| compound | space group | case | functional | result | experiment |
|---|---|---|---|---|---|
| ScSbSeTe₂ | - | nanosheet, -0.5% uniaxial strain along a shortest lattice vector | PET-MAD-S 1.6+D3(BJ) (machine-learned potential) | strain energy 0.124 meV/atom; uniaxial membrane stress (negative in compression) -0.308 N/m | - |
| Cs₂Mn₆O₁₃ | C2/m, monoclinic | - | PBE+U | average volume per atom 13 Å^3/atom | - |
| SnCdSSe | Pm, monoclinic | -3% biaxial strain in the (001) plane | rev-vdW-DF2 | average DOS within approximately ±0.2 eV of the Fermi level 0.146 states/eV per atom; strain energy 13.98 meV/atom; average in-plane stress (tensile positive) -3.658 GPa | - |
| LuPtCd₂ | P4/mmm, tetragonal | on the lattice of LuPtIn2 | DFT (PBE) | average DOS within approximately ±0.2 eV of the Fermi level 0.571 states/eV per atom; average vF 6.059 10⁵ m/s | - |
| MnFeCoSn | F-43m | -1.5% uniaxial strain along [110] | PET-OMat-S (machine-learned potential) | average volume per atom 13 Å^3/atom | - |
| filled skutterudite EuOs₄Sb₁₂ | - | - | DFT (PBE) | theoretical VBM–CBM gap 0.0 eV | - |
| In | P6/mmm | - | DFT (PBEsol) | average DOS within approximately ±0.2 eV of the Fermi level 0.488 states/eV per atom; average vF 12.34 10⁵ m/s | - |
| Mg5ZnO6 | P31m | at 5 GPa | HSE06@PBE | theoretical VBM–CBM gap 4.8 eV | - |
| Sr2TiNbO6 | P4/mmm | -1.5% biaxial strain in the (001) plane | DFT (PBE) | a-axis lattice constant 3.947 Å; length of lattice vector c 8.081 Å; theoretical density 5.435 g/cm^3; average nearest-neighbor distance 2.133 Å; smallest first-neighbour distance of niobium 1.973 Å; distance from niobium to the furthest atom in its first coordination sphere 2.028 Å | - |
| wurtzite InAs | - | - | GFN1-xTB (tight binding) | elastic constant C44 11.22 GPa; Voigt-Reuss-Hill Poisson ratio ν_VRH 0.373; Vickers hardness HV from an empirical formula 2.212 GPa; polycrystalline P-wave velocity 3.599 km/s; transverse wave speed cT in a polycrystalline solid 1.617 km/s; elastic Debye temperature θD 178.6 K | InAs (F-43m): Poisson's ratio = 0.282 (isotropic average of measured elastic constants), Knoop hardness = 381 kgf/mm² (300 K), longitudinal speed of sound = 4.28 km/s, transverse speed of sound = 2.35 km/s, Debye temperature = 249 K (bulk value) |
| Bi₂ScAlO₆ | P4/mmm, tetragonal | - | r2SCAN meta-GGA | theoretical smallest direct gap 1.377 eV | - |
| AgCu2Ge | Pm | -1.5% uniaxial strain along [010] | r2SCAN meta-GGA | average volume per atom 14 Å^3/atom | - |